Calculated properties

Task: estimate the vdW-DF-cx result for GaCr₃O [Pm3̄m].
Answer: DOS near EF (about ±0.2 eV) 0.934 states/eV per atom

Q: What does PBEsol+SOC give for orthorhombic NiGe [Pnma] (at 9 GPa)?
A: The DOS near EF (about ±0.2 eV) is 0.264 states/eV per atom.

Task: estimate the r2SCAN result for B1 titanium carbide.
Answer: DOS near EF (about ±0.2 eV) 0.130 states/eV per atom

Task: estimate the PBE result for Sn₂Cu₂Ag₂Au₃ [P3m1].
Answer: DOS near EF (about ±0.2 eV) 0.260 states/eV per atom

Task: estimate the PBE+D3(BJ) result for AgIn2Bi2 [I4mm].
Answer: DOS near EF (about ±0.2 eV) 0.527 states/eV per atom

Q: What does PBE give for NbTiN₂ [P4/mmm] (+1.5% [110]/[001] shear strain)?
A: The DOS near EF (about ±0.2 eV) is 0.467 states/eV per atom and the Fermi velocity averaged over the Fermi surface is 7.607 10⁵ m/s.

Q: What does PBE give for D022 tantalum trialuminide [I4/mmm] (-1% axial strain in the [001] direction)?
A: The DOS near EF (about ±0.2 eV) is 0.163 states/eV per atom, the Fermi velocity averaged over the Fermi surface is 3.422 10⁵ m/s, the E(ε) − E(0) is 1.308 meV/atom and the σ (uniaxial, tension positive) is -2.593 GPa.

Task: estimate the LDA result for α-cobalt [P6₃/mmc].
Answer: DOS near EF (about ±0.2 eV) 0.802 states/eV per atom, Fermi velocity averaged over the Fermi surface 3.954 10⁵ m/s, spin polarisation near the Fermi level -62.52 % and largest local magnetic moment (spin contribution) 1.588 μ_B
Measurements on Co (P63/mmc) find an ordered moment of 1.71 μB (powder, for Co).

Task: estimate the PBEsol result for fluorite-type cobalt disilicide (biaxial ε∥ = -1%, (001) plane).
Answer: DOS near EF (about ±0.2 eV) 0.338 states/eV per atom, Fermi velocity averaged over the Fermi surface 7.538 10⁵ m/s, E(ε) − E(0) 1.970 meV/atom and avg. in-plane stress (+ = tension) -2.343 GPa

Task: estimate the PBE result for TiZrSi₂ [Cmmm].
Answer: DOS near EF (about ±0.2 eV) 0.565 states/eV per atom

Task: estimate the PBEsol result for alpha-W2C [P-3m1].
Answer: DOS near EF (about ±0.2 eV) 0.466 states/eV per atom and Fermi velocity averaged over the Fermi surface 6.908 10⁵ m/s

Q: What does PBE+D3(BJ) give for GeSSe [P3̄m1] ((0001) biaxial strain, ε∥ = +1.5%, ε⊥ = 0)?
A: The DOS near EF (about ±0.2 eV) is 0.196 states/eV per atom, the E(ε) − E(0) is 4.203 meV/atom and the avg. in-plane stress (+ = tension) is 2.413 GPa.

Q: What does PBE give for CrN [P-6m2]?
A: The DOS near EF (about ±0.2 eV) is 0.709 states/eV per atom and the Fermi velocity averaged over the Fermi surface is 3.293 10⁵ m/s.

Q: What does revTPSS give for L10 InMg (biaxial ε∥ = +1%, (110) plane)?
A: The DOS near EF (about ±0.2 eV) is 0.396 states/eV per atom, the Fermi velocity averaged over the Fermi surface is 12.87 10⁵ m/s, the E(ε) − E(0) is 1.047 meV/atom and the avg. in-plane stress (+ = tension) is 0.963 GPa.

Task: estimate the PBEsol result for Ru2Ga [P63/mmc].
Answer: DOS near EF (about ±0.2 eV) 1.086 states/eV per atom, spin polarisation near the Fermi level -3.99 % and largest local magnetic moment (spin contribution) 0.860 μ_B

Q: What does LDA give for 1T-platinum ditelluride?
A: The DOS near EF (about ±0.2 eV) is 0.409 states/eV per atom.